DFT results

Formula	Space group	Case	Theory	V/N [Å^3/atom]	measured
PbSe2Zn	R-3m	-	PBE	24.3	-
La2ScCr	Pmm2	-	MACE-MPA-0 (machine-learned potential)	28.4	-
ZnLaScO4	I4mm	-	LDA	12.2	-
Mo3Nb2	C2/m	+2% uniaxial strain along [100]	r2SCAN	16.5	-
AgRbS	I4/mmm	-	SevenNet-0+D3(BJ) (machine-learned potential)	35.2	-
Rh	Fm-3m	-	PBE	14.0	volume 13.75 Å³/atom (diffraction)
TiIrSi2	P4/mmm	-	PBE	13.9	-
beta-cristobalite silicon(IV) oxide	I-42d	at 2.5 GPa	PBEsol	12.5	SiO2 (P3221) at ambient pressure: volume 12.56 Å³/atom (diffraction)
HfZrMo4	F-43m	at 15 GPa	PBEsol	16.6	-
ordered Ge0.5Si2.5N4	R-3m	-1% biaxial strain in the (0001) plane	GFN1-xTB (tight binding)	9.1	-
Fe2PtNi9	Cmmm	-0.8% uniaxial strain along [100]	EAM (force field)	11.1	-
Mg2Zn3O5	Imm2	-1% biaxial strain in the (010) plane	PBEsol	11.7	-
BaCaIP	Pmm2	-	PBEsol	44.2	-
TiSi	Cmmm	-	LDA	13.7	-
Ge3Ni5	C2/c	-1% biaxial strain in the (100) plane	PET-MAD-S 1.6 (machine-learned potential)	12.0	-
BiO4PSe4Ta2	Cm	-	PBE	23.1	-
Bi2CoO6V	C2/c	-	PBE+U	12.6	-
SnCSiO6	P2	-	SevenNet-l3i5 (machine-learned potential)	13.6	-
ordered Zr0.5Ti0.5O2	P21/c	-	r2SCAN	11.6	-
ordered Sn0.3Ge0.3Si0.4	Imm2	-1.5% biaxial strain in the (001) plane	PBE	25.3	-
HfNbO4	Pc	-	MACE-MPA-0 (machine-learned potential)	11.5	-
Si5W3Zr	Cm	-	r2SCAN	15.0	-
CHf2N4Zr3	R-3m	+1% biaxial strain in the (0001) plane	r2SCAN	12.2	-
h-boron nitride	P63/mmc	-	LDA	8.8	volume 9.04 Å³/atom (diffraction)